* Lu3NbO7 in P21/c, temperature: 300: Boltzmann equation in PET-MAD, on a structure that the potential relaxed and DFT didn't MLIP-BTE fraction of phonon thermal conductivity arising from intermode tunneling at 300 K 26.69 %, four-phonon scattering rate normalized to the total rate for heat-carrying phonons at 300 K (BTE with MLP force constants) 3.7 %, Λ at κ_cum/κ_L = 0.5 (MLP-based phonon BTE, 300 K) 12.0 nm, κ_lat (a axis, 300 K, MLIP-BTE) 1.53 W/m-K, phononic thermal conductivity κ_ph parallel to the crystallographic b axis at 300 K from the BTE with a machine learning potential (MLP) 2.17 W/m-K, lattice thermal conductivity along the c axis at 300 K (BTE, MLIP) 2.88 W/m-K
* BeSe in P6₃mc, hexagonal: HSE06 calculated minimum direct energy gap 5.10 eV, bandgap calculated with spin–orbit coupling (SOC) 3.73 eV; vs observed: BeSe (F-43m): band gap 4.2 eV; BeSe (zincblende, F-43m): smallest direct gap 5.5 eV (direct gap at zone centre)
* Bi₄As₃Te in Pm, monoclinic, (101) facet: r2SCAN+rVV10 surface formation energy 0.39 J/m2
* LiVO₃ in C2/c, monoclinic: r²SCAN static dielectric constant ε_0 7.4; vs observed: static permittivity 20 (single crystal, along Z)
* Ba₂PdF₆ in Cmce, orthorhombic: r2SCAN+rVV10 mean atomic volume 17.9 Å³ per atom; vs observed: volume 18.02 Å³/atom (diffraction)
* WC-type NbN in P-6m2, (10-10) surface: r²SCAN surface formation energy 2.88 J/m2
* Sr₂Zr₇O₁₆ in R-3, rhombohedral: r²SCAN total magnetic moment per atom 0.00 μB/atom
* MgMnPd in P4/mmm, tetragonal: r²SCAN B_0 79 GPa
* Tl2SnTeS2 in Cmcm: r2SCAN+rVV10 shear modulus μ 12 GPa, Young's modulus of elasticity 31 GPa
* Ba₃GeO₄ in Pmn2₁, orthorhombic: r2SCAN+rVV10 E_form -2.52 eV per atom
* InPSe₂S₂ in P1, triclinic, start: r²SCAN: GW (G₀W₀@r2SCAN) calculated E_gap 3.31 eV
* Ti2SiC in P63/mmc, spin-orbit: if heavy: phonons alone in r2SCAN, at 300 K resistivity due to phonon scattering at 300 K, calculated with the r2SCAN functional and any correction for spin-orbit interaction 17.61 μΩ·cm, electron mean free path λ at 300 K (r2SCAN, with any SOC correction) 7.8 nm
* Ca2Cu9Zn8 in R-3m, (01-11) surface: r²SCAN surface formation energy 1.26 J/m2
* Ti₄ON₄ in I4/m, tetragonal: PBEsol mean atomic volume 9.8 Å³ per atom
* YAgTe₂ in P-42₁m, tetragonal: r²SCAN shear modulus μ 22 GPa, Young's modulus of elasticity 57 GPa
* HfTi4N5 in I4/m, spin-orbit: if heavy: Eliashberg theory (on r2SCAN's linear response, with PBEsol's spin-orbit correction) isotropic Migdal–Eliashberg critical temperature 13.5 K, superconducting transition temperature from anisotropic Eliashberg theory in r2SCAN, including any correction for spin-orbit coupling 14.0 K, electron-phonon coupling constant 0.84, r2SCAN logarithmically averaged phonon energy ħω_log, with the spin-orbit coupling correction if any 29.7 meV, electronic heat capacity coefficient calculated with r2SCAN, after any correction for spin-orbit interaction 18.52 mJ/(mol K²), intrinsic London penetration depth from r²SCAN, with any correction for spin-orbit coupling 38 nm
* Na₃Se₄ in C2, monoclinic: r2SCAN+rVV10 B_0 26 GPa
* SnSi₂O₆ in C2/c, monoclinic: r²SCAN E_form -2.59 eV per atom
* La₃ZnZrSe₇ in P6₃, hexagonal: r²SCAN B_0 43 GPa
* NiCr₂O₇ in P2₁, monoclinic, (001) facet: r2SCAN+U IP 8.45 eV
* NiMn4N5 in I4/m: r²SCAN ρ 6.40 g/cc, formation energy with respect to competing phases 51 meV atom⁻¹, crystal binding energy relative to isolated atoms 4.57 eV per atom, density of states at the Fermi level 0.19 per eV per atom
* InAsSe₃ in Pnma, orthorhombic, carriers: electrons: HSE06 with spin-orbit coupling where it matters, over all directions effective mass of electrons 0.31 m_0
* CaY3O2N2 in R-3m: r²SCAN E_form -2.61 eV per atom
* Lu₄HfTi₃O₁₄ in Cm, monoclinic: r2SCAN+U E_form -3.69 eV per atom